DFT results

With HSE06, we obtain for ReCl3 (R-3m) (remark: doubtful: a missing or small moment may come from starting with too little spin, or none) a calculated widest gap near the Fermi level of 1.518 eV and a calculated gap between filled and empty levels of 1.518 eV. With HISS+SOC, we obtain for Ge3Si (Pmma) a calculated widest gap near the Fermi level of 1.095 eV and a calculated gap between filled and empty levels of 1.095 eV. Calculations on a Se_Ti center in cubic TiS2 (Fd-3m) (sublattice concentration 1/16) with HSE06 (remark: doubtful: this method may have relaxed the cell to another structure than the given one) yield a calculated widest gap near the Fermi level of 0.716 eV and a calculated gap between filled and empty levels of 0.716 eV. As measured, undoped TiS2 (1T, P-3m1) has a band gap of 0.17 eV. With r²SCAN, we obtain for GaAl2Sb3 (P2) a calculated widest gap near the Fermi level of 0.981 eV and a calculated gap between filled and empty levels of 0.981 eV. Calculations on Rb2KTlI4 (P2/m) with DD-r2SCANH yield a calculated widest gap near the Fermi level of 5.552 eV and a calculated gap between filled and empty levels of 5.552 eV. Calculations on RbCl2 (I4/mmm) with HSE06 yield a calculated widest gap near the Fermi level of 3.550 eV and a calculated gap between filled and empty levels of 3.550 eV. Calculations on CaIn2SnO6 (R3) with DD-r2SCANH yield a calculated widest gap near the Fermi level of 4.245 eV and a calculated gap between filled and empty levels of 4.245 eV. Calculations on a Ge_Ga center (site 2 of 2) in GaAl2P3 (P3m1) (sublattice concentration 1/8) with DD-r2SCANH (remark: doubtful) yield a calculated widest gap near the Fermi level of 1.219 eV, a net spin moment of the cell of 0.500 μB and a largest spin moment on one atom of 0.077 μB. With r2SCAN+D3(BJ), we obtain for S substituting for O (site 4 of 4) in Ba2ZnSi2O7 (C2/c) (1 in 14) a calculated widest gap near the Fermi level of 4.346 eV and a calculated gap between filled and empty levels of 4.346 eV. With PBE0-1/3, we obtain for BaMgTe2O7 (Ama2) a calculated widest gap near the Fermi level of 5.488 eV and a calculated gap between filled and empty levels of 5.488 eV. Calculations on Li substituting for Mo (site 1 of 2) in alpha-NiMoO4 (C2/m) (1 in 4) with PBE0-1/3 (remark: doubtful: the cells may be in different spin or electronic states, so their differences needn't come from the stated change) yield a calculated widest gap near the Fermi level of 3.834 eV, a calculated gap between filled and empty levels of 3.834 eV and a net spin moment of the cell of 5 μB. As measured, undoped NiMoO4 (C2/m) has a band gap of 2.0 eV. With r²SCAN, we obtain for a neutral Tl_i center in Fr2ScTlBr6 (Fm-3m) (30-atom supercell) a calculated widest gap near the Fermi level of 2.613 eV and a calculated gap between filled and empty levels of 0.000 eV. Calculations on a Co_Ag center in AgAlS2 (P3m1) (Co doping level: 25%) with DD-RSH-CAM yield a calculated widest gap near the Fermi level of 2.089 eV, a calculated gap between filled and empty levels of 2.089 eV, a net spin moment of the cell of 2 μB and a largest spin moment on one atom of 1.990 μB. When undoped AgAlS2 (I-42d) is measured, the band gap is 3.13 eV (single crystal, room-temperature gap). With HSE06+D3(BJ), we obtain for a neutral V_Se center (site 5 of 5) in Sn4GeSe10 (P-3m1) (45-atom supercell) a calculated widest gap near the Fermi level of 0.457 eV and a calculated gap between filled and empty levels of 0.457 eV. Calculations on a neutral V_Pt center (next to 5 S and 1 Se) in Pt2S3Se (Pm) (24-atom supercell) with TASK (remark: doubtful: the cell, or its vacuum, may be too small for this result) yield a calculated widest gap near the Fermi level of 0.266 eV and a calculated gap between filled and empty levels of 0.000 eV. With HSE06, we obtain for a Re_Mo center (8-fold site) in a sheet of MoSTe (sublattice concentration 1/12) a calculated widest gap near the Fermi level of 1.063 eV and a calculated gap between filled and empty levels of 0.000 eV. With r²SCAN, we obtain for ZnTa2O6 (Imm2) a calculated widest gap near the Fermi level of 3.405 eV and a calculated gap between filled and empty levels of 3.405 eV. Experimentally, ZnTa2O6 (Pbcn) has a band gap of 4.36 eV. With HSE06, we obtain for a neutral Bi vacancy (7-fold site) in LiBi4Nb3O14 (C2/c) (44-atom cell) a calculated widest gap near the Fermi level of 1.180 eV, a calculated gap between filled and empty levels of 1.180 eV, a net spin moment of the cell of 1 μB and a largest spin moment on one atom of 0.217 μB. When undoped LiBi4Nb3O14 (C2/c) is measured, the band gap is 3.0 eV (UV-visible spectra). Calculations on LiZrPdIn (F-43m) with HSE06 yield a calculated widest gap near the Fermi level of 0.825 eV and a calculated gap between filled and empty levels of 0.825 eV. With HSE06, we obtain for an Y_Cr center in C40 CrSi2 (Y doping level: 5.56%) a calculated widest gap near the Fermi level of 0.277 eV and a calculated gap between filled and empty levels of 0.000 eV. In experiments on undoped CrSi2 (P6222), the band gap is 0.35 eV. Calculations on a neutral V_Re center in double perovskite Ba2ZnReO6 (40-atom supercell) with HSE06 yield a calculated widest gap near the Fermi level of 0.968 eV, a calculated gap between filled and empty levels of 0.000 eV, a net spin moment of the cell of 3 μB and a largest spin moment on one atom of 0.282 μB. With HSE06, we obtain for an Al_Cd center (site 1 of 5) in Cd5ZnSe6 (P1) (sublattice concentration 1/10) a calculated widest gap near the Fermi level of 1.458 eV and a calculated gap between filled and empty levels of 0.000 eV. With N12, we obtain for Li2In2STe3 (C2) a calculated widest gap near the Fermi level of 1.401 eV and a calculated gap between filled and empty levels of 1.401 eV. With BLYP, we obtain for a neutral Ba_i center in Ba2SrCaSe4 (P2/m) (32-atom supercell) (remark: doubtful: a missing or small moment may come from starting with too little spin, or none) a calculated widest gap near the Fermi level of 2.257 eV. Calculations on a neutral Cl vacancy in double perovskite Cs2NaFeCl6 (Fm-3m) (30-atom cell) with HSE06 (remark: doubtful: the run may have ended in a false, metastable or unconverged electronic or spin state) yield a calculated widest gap near the Fermi level of 1.086 eV and a calculated gap between filled and empty levels of 0.000 eV. Experimentally, undoped Cs2NaFeCl6 (cubic ordered double perovskite, Fm-3m) has a band gap of 2.48 eV (single crystal, 90 K, optical absorption). With HSE06+D3, we obtain for SnPt2S4Se2 (P3m1) a calculated widest gap near the Fermi level of 1.246 eV and a calculated gap between filled and empty levels of 1.246 eV. With TASK, we obtain for pyrite-type GeN2 (Pa-3) a calculated widest gap near the Fermi level of 3.342 eV and a calculated gap between filled and empty levels of 3.342 eV. Calculations on a Ga_Cd center in Cu2CdSiS2Se2 (C2) (sublattice concentration 1/4) with HSE06 yield a calculated widest gap near the Fermi level of 0.451 eV and a calculated gap between filled and empty levels of 0.000 eV. Calculations on an In_Zn center in Cd2Zn2S3Se (Amm2) (sublattice concentration 1/8) with PBEsol yield a calculated widest gap near the Fermi level of 0.798 eV and a calculated gap between filled and empty levels of 0.000 eV. Calculations on a Cu_Mg center in MgZnSiO4 (Pmc21) (sublattice concentration 1/4) with r²SCAN yield a calculated widest gap near the Fermi level of 1.945 eV and a calculated gap between filled and empty levels of 1.158 eV. With HSE06, we obtain for Ag substituting for Mn in MgMnHfSe4 (Imma) (1 in 4) (remark: doubtful: the moment doesn't fit the electron count, so bands are partly filled on this k-mesh) a calculated widest gap near the Fermi level of 0.481 eV, a calculated gap between filled and empty levels of 0.000 eV, a net spin moment of the cell of 5 μB and a largest spin moment on one atom of 4.560 μB. With HSE06, we obtain for a Bi_S center (site 1 of 3) in BeLa3AlS7 (P63) (sublattice concentration 1/28) a calculated widest gap near the Fermi level of 1.158 eV, a calculated gap between filled and empty levels of 0.571 eV, a net spin moment of the cell of 1 μB and a largest spin moment on one atom of 0.344 μB.